Simulation summary

BiIn [Fm3̄m] by PBEsol → volume 30 Å³/atom; vs lab value: BiIn (P4/nmm): volume 29.88 Å³/atom (diffraction)
BiO₂Y₂ [I4/mmm] by HSE06 → calculated band gap 0.0 eV; vs lab value: band gap 0 eV (a metal, no gap)